Simulation summary

orthorhombic TiSiO4 [Pmma, #51], (001) plane strained biaxially by +2.25% | PW91 | CBM effective mass 1.38 m_e
alpha-Si3N4, (0001) plane strained biaxially by -2.4% | r2SCAN+D3(BJ)-ATM | elastic strain energy 19.19 meV/atom | average in-plane stress (σxx + σyy)/2 (tensile > 0) -12.64 GPa
hexagonal Li2Ga [P6_3/mmc, #194] | revPBE | cell volume per atom 17.0 Å3/atom; vs measured: Li2Ga (Cmcm): volume = 15.83 Å³/atom (diffraction)
CSi11 [C222] | r2SCAN | crystal density 3.122 g/cm3 | ⟨dNN⟩ 2.371 Å | lattice parameter a 2.647 Å | length of lattice vector b 6.520 Å | c-axis lattice parameter 19.79 Å | mean bond length between the C site and its 6 nearest neighbours 2.314 Å
tetragonal CuHg3 [I4/mmm, #139] | PBEsol | ΔEf 0.19 eV/atom
rhombohedral CaCl2 [R-3m, #166] | vdW-DF-C09 | Hill-averaged shear modulus GH 11.22 GPa | aggregate Young's modulus Y (VRH) 28.85 GPa | C11 50.96 GPa | C12 18.24 GPa | C13 18.05 GPa
monoclinic VNb2TaO8 [P2/m, #10] | r2SCAN | DOS near EF (about ±0.4 eV) 0.353 states/eV per atom | spin polarisation near the Fermi level 34.66 % | highest spin magnetic moment among all atomic sites 2.054 Bohr magnetons
tetragonal LaNi2SnGe [I4mm, #107] | PET-OMat-S (machine-learned potential) | ΔEf -0.59 eV/atom
orthorhombic ordered Zr0.5Ti0.5Si [Cmmm, #65] | r2SCAN (remark: doubtful) | DOS near EF (about ±0.2 eV) 0.518 states/eV per atom
orthorhombic LiTaO3 [Cmcm, #63] | SevenNet-l3i5 (machine-learned potential) | Hill-averaged shear modulus GH 15.05 GPa | aggregate Young's modulus Y (VRH) 41.84 GPa | relative energy E_rel (reference: R3c structure) 144.6 meV/atom; vs measured: LiTaO3 (R3c): Young's modulus = 200 GPa (approximate value); LiTaO3 (trigonal, R3c): shear modulus = 92.02 GPa (298 K, Hill average of measured adiabatic single-crystal elastic constants)
WC-type NbN | PBE | cell volume per atom 11.1 Å3/atom; vs measured: volume = 10.44 Å³/atom (diffraction)
monoclinic Ge2InSbTe5 [Cm, #8], (100) plane strained biaxially by +1.5% | PBE (remark: doubtful: the gap is so narrow that the bands may be inverted) | hole effective mass (harmonic mean over directions) 0.591 m_e
cubic In2O [Pn-3m, #224] | revPBE | cell volume per atom 23.1 Å3/atom
monoclinic MoCrBi4 [C2, #5], +3% [001] uniaxial strain | PBEsol | distance from Mo to its farthest first-shell neighbor 2.842 Å | average transverse strain -0.856 %
trigonal Bi2InGaO6 [P-3m1, #164] | PBEsol | crystal density 7.841 g/cm3 | ⟨dNN⟩ 2.216 Å | lattice parameter a 3.610 Å | c-axis lattice parameter 13.11 Å | mean bond length between the Bi site and its 5 nearest neighbours 2.251 Å
rhombohedral ordered In0.5Sc0.5N [R3m, #160] | LDA | CBM effective mass 0.20 m_e
orthorhombic WAl [Cmmm, #65] | PBE | DOS near EF (about ±0.2 eV) 0.487 states/eV per atom | ⟨vF⟩ 6.821 10⁵ m/s
orthorhombic SiS2 [Ibam, #72] | PET-OMat-S+D3(BJ) (machine-learned potential) | cell volume per atom 23.8 Å3/atom; vs measured: volume = 24.65 Å³/atom (diffraction)
tetragonal Ge2Zn3As2O2 [I4/mmm, #139] | SevenNet-0 (machine-learned potential) (remark: without LO-TO splitting) | highest phonon wavenumber at q = 0 (without LO–TO splitting) 512 cm⁻¹
monoclinic ordered Ge0.5Si2.5N4 [Pm, #6], (001) plane strained biaxially by +3% | revPBE | hole effective mass (harmonic mean over directions) 1.039 m_e
α-quartz GeO2 [P3_221, #154], under 3 GPa pressure | PBEsol | lowest zone-center optical phonon frequency (negative if imaginary) 125.6 cm⁻¹
cubic TiAl3 | LDA | DOS near EF (about ±0.2 eV) 0.579 states/eV per atom | ⟨vF⟩ 5.260 10⁵ m/s
cubic Li2AuGa [F-43m, #216], under 5 GPa pressure | MS2 | calculated Eg 0.00 eV
orthorhombic TiNiAl [Amm2, #38], uniaxial [010] strain of +3%, laterally clamped | MEAM (force field) | elastic strain energy 8.446 meV/atom | tension-positive uniaxial stress 6.285 GPa